Calculated properties

MgZnO2 (space group P3m1)
functional: mBJ
calculated Eg (direct): 3.577 eV
lab value: MgZnO2 (alloy, P63mc): band gap 4.5 eV (film)